Calculated properties

In experiments on MgZn2O3 (alloy, P63mc), the band gap is 3.99 eV (film, optical transmission). A neutral Mg vacancy (site 2 of 2) in MgZn2O3 [R3] (24-atom cell) was studied in GGA-PBEsol (remark: doubtful: the moment doesn't fit the electron count, so bands are partly filled on this k-mesh), where its computed largest energy gap near the Fermi level equals 1.534 eV and its computed gap between the highest occupied and lowest unoccupied levels equals 0.000 eV.
ordered W<sub>0.5</sub>Mo<sub>0.5</sub>N [No. 164] was studied in GGA-PBE, where its density of states N(E) averaged over approximately E<sub>F</sub> ± 0.4 eV equals 0.447 states/eV per atom.
GeSb<sub>2</sub>Se<sub>2</sub>Te<sub>2</sub> [No. 160] was studied in rev-vdW-DF2, where its E<sub>f</sub> equals -0.16 eV atom⁻¹.
A N dopant on a C site (NC) in rock salt niobium carbide (3.7% N) was studied in r²SCAN, where its density of states N(E) averaged over approximately E<sub>F</sub> ± 0.4 eV equals 0.351 states/eV per atom.
Within GGA-PBEsol, CdHg3Te4 [Pm-3m] is found to have a density of states N(E) averaged over approximately E<sub>F</sub> ± 0.4 eV of 0.459 states/eV per atom.
Within SevenNet-l3i5 (machine-learned potential), a neutral Zr vacancy in ZrTa2C3 [P-3m1] (24-atom cell, from the pure elements) is found to have an energy of formation of 5.49 eV.
Within HSE06@PBE, the (11-20) surface of MgHgSeTe [R3m] (8.9 Å film) is found to have a computed band-gap energy of 2.15 eV.
As measured, MgO (Fm-3m) has a formation enthalpy of -597.98 kJ/mol (298 K, fine-crystalline). Within AM05, B3 magnesium oxide (remark: doubtful: it includes the strain energy of another functional's geometry) is found to have an E<sub>f</sub> of -2.54 eV atom⁻¹.